First-principles data

[HSE06 hybrid DFT] BiSBr (P3m1): computed band gap = 2.29 eV; vs expt.: BiSBr (Pnma): band gap = 1.95 eV (experimental value quoted from Springer Materials)
[r2SCAN+rVV10] BiSbTe (P3m1): formation energy = -0.14 eV/atom
[r2SCAN meta-GGA] TlAgTa₂O₆ (Imm2): density = 8.71 g/cm³, cohesive energy = 6.12 eV/atom
[optB86b-vdW] Si₂H₂BrCl (Pm): formation energy = -0.41 eV/atom